[r2SCAN] BaAg2Si2 (I4/mmm), -2% biaxial strain in the (110) plane (remark: without LO-TO splitting): highest phonon wavenumber at q = 0 (without LO–TO splitting) = 378 1/cm
[PBEsol] Al1 Hf1 Pt1 (P63/mmc) (remark: without LO-TO splitting): highest phonon wavenumber at q = 0 (without LO–TO splitting) = 333 1/cm
[PBEsol] ordered Ga0.5Al0.5BAs2 (Cm) (remark: without LO-TO splitting): highest phonon wavenumber at q = 0 (without LO–TO splitting) = 624 1/cm
[PBEsol] Ga2Al3P3As2 (R3m), +1% biaxial strain in the (0001) plane, other dimensions held (remark: without LO-TO splitting): highest phonon wavenumber at q = 0 (without LO–TO splitting) = 438 1/cm
[r2SCAN] Heusler alloy TiRu2Ge, applied [110]–[001] shear of +1.8% (remark: without LO-TO splitting): highest phonon wavenumber at q = 0 (without LO–TO splitting) = 255 1/cm
[r2SCAN] As2 Pb1 Sn1 (I-42d), lattice fixed to that of CdSnAs2 (remark: without LO-TO splitting): highest phonon wavenumber at q = 0 (without LO–TO splitting) = 258 1/cm
[PBEsol] Al1 Ir2 Mg2 (Immm) (remark: without LO-TO splitting): highest phonon wavenumber at q = 0 (without LO–TO splitting) = 420 1/cm
[vdW-DF-cx] Ag1 Pd1 Sc2 (P4/mmm) (remark: without LO-TO splitting): highest phonon wavenumber at q = 0 (without LO–TO splitting) = 249 1/cm
[HSE06] beta-MoGe2 (I4/mmm), ε_[001] = +1.6%, uniaxial (remark: without LO-TO splitting): highest phonon wavenumber at q = 0 (without LO–TO splitting) = 269 1/cm
[r2SCAN] CdZn4Te5 (I-4m2) (remark: without LO-TO splitting): highest phonon wavenumber at q = 0 (without LO–TO splitting) = 195 1/cm
[PBEsol] Mg1 O1 Sc2 (R-3m) (remark: without LO-TO splitting): highest phonon wavenumber at q = 0 (without LO–TO splitting) = 440 1/cm
[PBEsol] Cs2AgBiCl6 double perovskite (Fm-3m), -0.8% biaxial strain in the (001) plane (remark: without LO-TO splitting): highest phonon wavenumber at q = 0 (without LO–TO splitting) = 278 1/cm [experimental value: unstrained Cs2AgBiCl6 (Fm-3m): highest zone-centre phonon 280 cm⁻¹ (single crystal, Raman spectroscopy at 532 nm)]